First-principles data

alpha-germanium telluride (R3m), under biaxial strain of +1.5% in the (0001) plane
functional: PBE
a-axis length: 4.290 Å
unit-cell edge length c: 10.77 Å
volumetric mass density: 5.814 g/cm^3
mean nearest-neighbor separation: 2.873 Å
minimum first-shell distance around Te: 2.873 Å
first-shell Te bond distance (max.): 2.873 Å
measured: unstrained GeTe (rhombohedral distorted rocksalt, R3m): a = 4.165, c = 10.67 Å (309 K, hexagonal setting, neutron powder diffraction); unstrained GeTe (rhombohedral, low-temperature, R3m): density 6.2 g/cm³ (experimental density)

In₄P₃Sb (Amm2)
functional: r2SCAN
a-axis length: 4.287 Å
b: 8.595 Å
unit-cell edge length c: 12.15 Å
volumetric mass density: 4.999 g/cm^3
mean nearest-neighbor separation: 2.593 Å

InGaAsSb (Pmm2), under biaxial strain of -0.75% in the (001) plane
functional: PBEsol
a-axis length: 4.258 Å
b: 4.292 Å
unit-cell edge length c: 6.162 Å
volumetric mass density: 5.622 g/cm^3
mean nearest-neighbor separation: 2.576 Å
minimum first-shell distance around As: 2.521 Å

selenium (Se) (P3₁21)
functional: PBE+D3(BJ)
a-axis length: 4.059 Å
unit-cell edge length c: 5.130 Å
volumetric mass density: 5.375 g/cm^3
mean nearest-neighbor separation: 2.442 Å
smallest separation between any selenium atom and another atom: 2.442 Å
measured: a = 4.368, c = 4.958 Å (trigonal chain structure, x-ray diffraction), density 4.82 g/cm³ (grey, 293 K)

BiSb3Te6 (R3m), +1.2% uniaxial strain along [1-100]
functional: PBE+D3(BJ)
a-axis length: 4.338 Å
unit-cell edge length c: 59.57 Å
volumetric mass density: 6.929 g/cm^3
mean nearest-neighbor separation: 3.051 Å
minimum first-shell distance around Bi: 3.062 Å
first-shell Bi bond distance (max.): 3.236 Å

AlB5N6 (P-62m), at 1 GPa
functional: PBE+D3(BJ)
a-axis length: 4.523 Å
unit-cell edge length c: 6.250 Å
volumetric mass density: 2.476 g/cm^3
mean nearest-neighbor separation: 1.485 Å
minimum first-shell distance around B: 1.411 Å
first-shell B bond distance (max.): 1.509 Å

antimony triiodide (SbI₃), isolated sheet
functional: r2SCAN
a-axis length: 7.555 Å
mean nearest-neighbor separation: 3.040 Å
geometric thickness (center to center of the outermost atoms): 3.551 Å
minimum first-shell distance around Sb: 3.040 Å
first-shell Sb bond distance (max.): 3.040 Å

4H-tin disulfide
functional: r2SCAN+D3(BJ)
a-axis length: 3.658 Å
unit-cell edge length c: 11.89 Å
volumetric mass density: 4.404 g/cm^3
mean nearest-neighbor separation: 2.568 Å
measured: a = 3.65, c = 11.8 Å (berndtite-4H); SnS2 (P-3m1): density 4.5 g/cm³ (288 to 298 K)

Pd₂TeSe (P6̄m2)
functional: PBEsol
a-axis length: 4.265 Å
unit-cell edge length c: 17.77 Å
volumetric mass density: 7.463 g/cm^3
mean nearest-neighbor separation: 2.514 Å
minimum first-shell distance around Te: 2.463 Å
first-shell Te bond distance (max.): 2.606 Å

TiNb₃Mo₂C₃ (P3m1)
functional: r2SCAN
a-axis length: 3.091 Å
unit-cell edge length c: 14.51 Å
volumetric mass density: 7.669 g/cm^3
mean nearest-neighbor separation: 2.153 Å

NaVS2 (C2/m)
functional: PBEsol
a-axis length: 5.980 Å
b: 3.429 Å
unit-cell edge length c: 6.934 Å
volumetric mass density: 3.366 g/cm^3
mean nearest-neighbor separation: 2.501 Å
β (conventional cell): 106.7 °

YMnBi₂ (I4/mmm)
functional: PBE
a-axis length: 4.439 Å
unit-cell edge length c: 21.19 Å
volumetric mass density: 8.939 g/cm^3
mean nearest-neighbor separation: 3.040 Å
minimum first-shell distance around Mn: 2.884 Å
first-shell Mn bond distance (max.): 3.494 Å

WRe₃O₁₂ (Pmm2)
functional: rVV10
a-axis length: 3.793 Å
b: 3.815 Å
unit-cell edge length c: 13.98 Å
volumetric mass density: 7.669 g/cm^3
mean nearest-neighbor separation: 1.833 Å

Pt₃NiSi₄ (Pm), under biaxial strain of +2% in the (001) plane
functional: PBEsol
a-axis length: 5.571 Å
b: 3.597 Å
unit-cell edge length c: 5.763 Å
volumetric mass density: 10.88 g/cm^3
mean nearest-neighbor separation: 2.375 Å
minimum first-shell distance around Ni: 2.347 Å

TaNb₅N₆ (Pmm2)
functional: PBE
a-axis length: 2.953 Å
b: 8.643 Å
unit-cell edge length c: 5.116 Å
volumetric mass density: 9.276 g/cm^3
mean nearest-neighbor separation: 2.228 Å
minimum first-shell distance around Ta: 2.223 Å

WVS₂Se₂ (P6̄m2), uniaxial strain ∥ [11̄00]: +2%
functional: PBE+D3(BJ)
a-axis length: 3.262 Å
unit-cell edge length c: 12.05 Å
volumetric mass density: 6.910 g/cm^3
mean nearest-neighbor separation: 2.444 Å
minimum first-shell distance around S: 2.363 Å
first-shell S bond distance (max.): 2.380 Å

Ni21B6Sn2 (Fm-3m)
functional: PBE
a-axis length: 10.57 Å
measured: a = 10.59 Å (C6Cr23 type)

cubic potassium antimonide, pressurized to 1.5 GPa
functional: PBEsol
a-axis length: 8.137 Å
volumetric mass density: 2.947 g/cm^3
mean nearest-neighbor separation: 3.523 Å
minimum first-shell distance around Sb: 3.523 Å
first-shell Sb bond distance (max.): 3.523 Å
relative volume variation: -8.130 %
measured: K3Sb (cubic DO3, Fm-3m) at ambient pressure: a = 8.5 Å; K3Sb (cubic, BiF3 type, Fm-3m) at ambient pressure: density 2.59 g/cm³ (X-ray density)

CsNaCd₈Bi₆ (Pmmm)
functional: PBE
a-axis length: 4.908 Å
b: 9.785 Å
unit-cell edge length c: 11.19 Å
volumetric mass density: 7.136 g/cm^3
mean nearest-neighbor separation: 3.140 Å

Ba₄Hf₃ZrO₁₀S₂ (P4mm)
functional: PBE
a-axis length: 5.959 Å
unit-cell edge length c: 9.348 Å
volumetric mass density: 7.004 g/cm^3
mean nearest-neighbor separation: 2.315 Å
minimum first-shell distance around Ba: 2.942 Å
first-shell Ba bond distance (max.): 2.990 Å

Ge₆STe₅ (P1)
functional: PBEsol
a-axis length: 4.193 Å
b: 7.136 Å
unit-cell edge length c: 10.81 Å
volumetric mass density: 6.102 g/cm^3
mean nearest-neighbor separation: 2.709 Å
minimum first-shell distance around Ge: 2.503 Å

Sn₄Si₄C₅Ge₃ (P3m1), under biaxial strain of +2.4% in the (0001) plane
functional: rev-vdW-DF2
a-axis length: 3.530 Å
unit-cell edge length c: 26.80 Å
volumetric mass density: 4.969 g/cm^3
mean nearest-neighbor separation: 2.119 Å
minimum first-shell distance around Sn: 2.157 Å
first-shell Sn bond distance (max.): 2.383 Å

MgSnAs₂ (P3m1)
functional: r2SCAN
a-axis length: 4.279 Å
unit-cell edge length c: 6.994 Å
volumetric mass density: 4.384 g/cm^3
mean nearest-neighbor separation: 2.582 Å

manganese pyroantimonate (Mn₂Sb₂O₇) (Fd3̄m)
functional: PBE+U
a-axis length: 10.29 Å
measured: a = 10.12 Å (X-ray powder diffraction)

NaFeS₂O₈ (P3̄m1)
functional: PBE+U
a-axis length: 5.153 Å
unit-cell edge length c: 6.917 Å

CoPtCu6 (P-6m2), -0.75% biaxial strain in the (0001) plane
functional: PBE
a-axis length: 5.174 Å
unit-cell edge length c: 4.261 Å
volumetric mass density: 10.68 g/cm^3
mean nearest-neighbor separation: 2.561 Å
minimum first-shell distance around Pt: 2.587 Å
first-shell Pt bond distance (max.): 2.619 Å

LaCuS₂ (P2₁/c)
functional: PBEsol
a-axis length: 6.502 Å
b: 7.235 Å
unit-cell edge length c: 6.833 Å
volumetric mass density: 5.561 g/cm^3
mean nearest-neighbor separation: 2.448 Å
β (conventional cell): 97.93 °
measured: a = 6.619, b = 7.31, c = 6.926 Å (diffraction, on the paper's own axes), density 5.29 g/cm³ (monoclinic, single crystal, directly measured density)

zinc sulfide (ZnS) (P6₃mc), initial space group P63mc, form 1
functional: r2SCAN
a-axis length: 3.811 Å
unit-cell edge length c: 49.80 Å
volumetric mass density: 4.134 g/cm^3
mean nearest-neighbor separation: 2.333 Å
smallest separation between any zinc atom and another atom: 2.333 Å
measured: a = 3.82, c = 50.08 Å (16-layer polytype, diffraction); ZnS (phase not stated): density 4 g/cm³

CoNiZnSn (P4mm), +1.2% biaxial strain in the (001) plane
functional: PBE
a-axis length: 3.144 Å
unit-cell edge length c: 5.686 Å
volumetric mass density: 8.915 g/cm^3
mean nearest-neighbor separation: 2.617 Å
minimum first-shell distance around Zn: 2.600 Å
first-shell Zn bond distance (max.): 3.144 Å

HfTiCSi (R3m), under biaxial strain of +1.5% in the (0001) plane
functional: r2SCAN
a-axis length: 3.231 Å
unit-cell edge length c: 19.29 Å
volumetric mass density: 7.614 g/cm^3
mean nearest-neighbor separation: 2.328 Å
minimum first-shell distance around Ti: 2.185 Å
first-shell Ti bond distance (max.): 2.185 Å

InAl5N6 (P3m1), at 5 GPa
functional: PBEsol
a-axis length: 3.148 Å
unit-cell edge length c: 15.33 Å
volumetric mass density: 4.214 g/cm^3
mean nearest-neighbor separation: 1.893 Å
minimum first-shell distance around N: 1.861 Å
first-shell N bond distance (max.): 2.046 Å

Co2Ni2SiGe3 (Pm), -3% uniaxial strain along [010]
functional: PBEsol
a-axis length: 5.364 Å
b: 3.155 Å
unit-cell edge length c: 5.910 Å
volumetric mass density: 7.989 g/cm^3
mean nearest-neighbor separation: 2.299 Å
minimum first-shell distance around Ni: 2.279 Å